Computed values

1. Al<sub>3</sub>Cu<sub>2</sub>Mg (P4/mmm): MACE-MPA-0 (machine-learned potential) (remark: doubtful: it relaxed to a cell whose proportions differ from the given one's by over 8%) bulk modulus 81 GPa
2. RbCaAuS2 (Cmme): r2SCAN+SOC formation energy -1.41 eV/atom
3. Ge<sub>3</sub>Se<sub>2</sub>Sn<sub>3</sub>Te<sub>4</sub> (Cm): AM05 formation energy -0.23 eV/atom
4. MgZr<sub>3</sub> (I4/mmm), under biaxial strain of +1.5% in the (001) plane: PBEsol (remark: without LO-TO splitting) highest zone-center phonon frequency 261 cm-1
5. Ca<sub>2</sub>Pd<sub>3</sub> (Immm): PBEsol (remark: without LO-TO splitting) highest zone-center phonon frequency 232 cm-1
6. AuCoO<sub>2</sub> (P6<sub>3</sub>/mmc): PBEsol (remark: without LO-TO splitting) highest zone-center phonon frequency 645 cm-1
7. IrLaNi (Imma): HSE06 volume 17.5 Å³/atom
8. AgCdO<sub>4</sub>P (I-4), same cell size and shape as NaCdPO<sub>4</sub>: r2SCAN0 computed band gap 4.12 eV
9. Ag2LiSbTe4 (I-42m): PBEsol volume 32.1 Å³/atom
10. ordered In<sub>0.5</sub>Al<sub>0.5</sub>P (P3m1), -0.75% axial strain in the [0001] direction: GFN1-xTB (tight binding) energy relative to the unstrained cell 0.493 meV/atom, uniaxial stress, positive in tension -0.888 GPa
11. BrCsF<sub>2</sub> (C2/m): PBEsol+D3 volume 29.6 Å³/atom
12. As<sub>5</sub>BGa<sub>2</sub>In<sub>2</sub> (I-4m2): HSE06 computed smallest direct gap 0.616 eV
13. Ge<sub>2</sub>Ti (Fddd), same cell size and shape as TiSi<sub>2</sub>: AM05 density of states within about 0.2 eV of the Fermi level 0.339 states/eV per atom
14. NbSe<sub>4</sub>Ti (P-3m1): rVV10 volume 22.6 Å³/atom
15. MgSeSnTe (P6<sub>3</sub>mc): rVV10 volume 32.4 Å³/atom
16. BaGe<sub>3</sub>Si (I4mm): PET-MAD-S 1.6 (machine-learned potential) (remark: doubtful: it relaxed to a cell whose proportions differ from the given one's by over 8%) bulk modulus 47 GPa
17. ordered In<sub>0.4</sub>Ga<sub>0.4</sub>Al<sub>0.2</sub>As (I-4m2): r²SCAN lattice constant a 4.128 Å, lattice constant c 29.29 Å, density 5.129 g/cm³, mean distance to the nearest neighbour 2.503 Å
18. LaOs<sub>2</sub>Si<sub>2</sub> (I4/mmm): PBEsol density of states within about 0.2 eV of the Fermi level 0.501 states/eV per atom, Drude plasma energy (mean over directions) 4.365 eV, Drude plasma energy (in the basal plane) 3.607 eV, Drude plasma energy (along c) 5.579 eV, resistivity times mean free path, ρλ (mean over directions) 14.28 10⁻¹⁶ Ω m², resistivity times mean free path, ρλ (in the basal plane) 20.02 10⁻¹⁶ Ω m²
19. O<sub>3</sub>RuTi (R-3): HISS computed band gap 2.41 eV
20. tetragonal AgGaS<sub>2</sub>: HSE06 volume 21.7 Å³/atom; vs lab value: volume 21.30 Å³/atom (diffraction)
21. Ca<sub>6</sub>Se<sub>8</sub>Zr (Fm-3m), under biaxial strain of -1.2% in the (111) plane: LDA computed band gap 1.50 eV
22. ordered In<sub>0.75</sub>Ga<sub>0.25</sub>P<sub>0.5</sub>Sb<sub>0.5</sub> (Cm): PBEsol transverse speed of sound in a polycrystal 2.260 km/s, elastic Debye temperature 246.2 K
23. AuCuPdTi (I-4m2): HSE06 computed band gap 0.00 eV
24. S<sub>4</sub>Se<sub>4</sub>TaV<sub>3</sub> (P3m1): LDA net magnetic moment 0.16 μB/atom